Calculations on TeOBrCl3 (P1) with hybrid DFT (HSE06) yield a theoretical band-gap energy of 2.85 eV.
Calculations on LiCuTe (P6_3mc, #186) with r²SCAN+rVV10 yield an average volume per atom of 18.5 Å^3/atom.
With DFT (r2SCAN), we obtain for Sc5Rh3S12 (P-1) an average volume per atom of 19.8 Å^3/atom.
With r²SCAN+rVV10, we obtain for CrMoCl6 (R3, #146) an average volume per atom of 23.2 Å^3/atom.
Calculations on Re6Co6Be (R-3m, #166) with DFT (r2SCAN) yield a discrepancy between the Co d states below the Fermi level and those of Pd of 0.50 eV.
Calculations on antimony pentoxide (C2/c, #15) with DFT (r2SCAN) yield an average volume per atom of 14.4 Å^3/atom.
With DFT (r2SCAN), we obtain for Ga2Sn5S11 (P-3m1, #164) a ΔE_f of -0.51 eV per atom.
With r²SCAN+U, we obtain for MnF2 (P21/c) a net magnetization of 0.00 Bohr magnetons per atom.
With r²SCAN+U, we obtain for MgMnO3 (R-3, #148) a shear modulus of 103 GPa and a Young's modulus E of 260 GPa.
Calculations on Li2CN2 (P42/mnm) with DFT (r2SCAN) yield a ρ_calc of 1.67 g/cm3, an E_compound − E_competing phases of 36 meV atom⁻¹ and an E_coh per atom of 4.80 eV per atom. In the lab, Li2CN2 (tetragonal, I4/mmm) shows a density of 1.51 g/cm³.
With DFT (r2SCAN), we obtain for Cs2LiLaSb2 (P-4m2) an average volume per atom of 41.8 Å^3/atom.
Calculations on LuAsO3 (R3c, #161) with hybrid DFT (HSE06) yield a theoretical minimum direct band gap of 3.64 eV and a ρ_calc of 7.37 g/cm3.
Calculations on RuOF3 (Immm, #71) with DFT (r2SCAN) yield an average volume per atom of 14.1 Å^3/atom.
With r²SCAN+rVV10, we obtain for Ba2Ag2C3S3 (R-3m, #166) a ρ_calc of 4.97 g/cm3 and an E_coh per atom of 5.29 eV per atom.
With r²SCAN+U, we obtain for Ag3Ti2F14 (C2/m, #12) an average volume per atom of 18.5 Å^3/atom.
With r²SCAN with spin-orbit coupling, we obtain for K3LaSb2 (Ibam, #72) a VBM spin splitting (r2SCAN) of 0.000 meV, a r2SCAN Rashba coefficient α_R at the valence band maximum of 0.00 eV Å, a conduction-band-edge spin splitting calculated with r²SCAN of 0.000 meV, a r2SCAN Rashba coefficient α_R at the CBM of 0.00 eV Å and a valley splitting at the valence band maximum (r2SCAN) of 0.000 meV.
With r²SCAN+U, we obtain for NiO(OH) (Pmn21) an average volume per atom of 7.4 Å^3/atom.
Calculations on TiPtCu (I4mm, #107) with DFT (r2SCAN) yield a compression modulus of 190 GPa.
Calculations on ScNiAl (Cmcm, #63) with DFT-PBE yield a ρ_calc of 4.62 g/cm3, an E_compound − E_competing phases of 27 meV atom⁻¹, an E_coh per atom of 4.71 eV per atom and an electronic density of states at the Fermi level N(E_F) of 0.70 per eV per atom.
With DFT (r2SCAN), we obtain for RaNiMn2O6 (Cmcm, #63) a ΔE_f of -2.14 eV per atom.
Calculations on CoSI (F-43m) with r²SCAN+rVV10 yield a net magnetization of 0.00 Bohr magnetons per atom.
With DFT-PBE, we obtain for Be2NBr (Pna2_1, #33) a net magnetization of 0.00 Bohr magnetons per atom.
Calculations on K4I3Br (Pm-3m) with the RPA on the volume (on PBEsol's orbitals) yield a RPA equilibrium volume of 41.59 Å^3/atom.
Calculations on Mn3O(CN2)2 (P-3m1) with PBE+U (remark: without LO-TO splitting) yield a highest Γ-point phonon frequency of 2189 cm-1.
Calculations on Be2CoBO3F3 (Cm, #8) with r²SCAN+U+rVV10 yield a theoretical band-gap energy of 3.92 eV.
With DFT-PBE, we obtain for orthorhombic iron disulfide a shear modulus of 126.4 GPa and a Young's modulus E of 296 GPa. Experiment gives FeS2 (pyrite, Pa-3) a shear modulus of 125.7 GPa (298 K, isotropic average) and a Young's modulus of 286.8 GPa (298 K, average value).
Calculations on Co2(AsO4)(OH) (Cc) with r²SCAN+U yield a highest magnetic moment on any atom of 2.62 Bohr magnetons, a spontaneous magnetization of 0.00 T and an energy gain of the FM state over the most stable alternative spin configuration of -12 meV per magnetic atom.
Calculations on ordered Na0.5Li0.5Cl (Pna2_1, #33) with DFT (r2SCAN) yield an average volume per atom of 24.3 Å^3/atom.
Calculations on Sc2Pt (I4/mcm, #140) with DFT-PBE yield a ρ_calc of 7.49 g/cm3, an E_compound − E_competing phases of 176 meV atom⁻¹, an E_coh per atom of 5.39 eV per atom and an electronic density of states at the Fermi level N(E_F) of 1.29 per eV per atom.
With DFT (r2SCAN), we obtain for LaMg2TaO6 (P2_1, #4) an average volume per atom of 11.8 Å^3/atom.
With r²SCAN+U, we obtain for rubidium ferrite (R-3m, #166) a highest magnetic moment on any atom of 4.05 Bohr magnetons, a spontaneous magnetization of 0.00 T and an energy gain of the FM state over the most stable alternative spin configuration of -1 meV per magnetic atom. In experiments on RbFeO2 (Pbca), the ordered moment is 3.925 μB (for Fe, neutron powder diffraction).
Calculations on indium monosulfide (I4/mcm, #140) with hybrid DFT (HSE06) yield a theoretical band-gap energy of 0.56 eV. Experiment gives InS (orthorhombic, Pnnm) a band gap of 2.07 eV (4.2 K).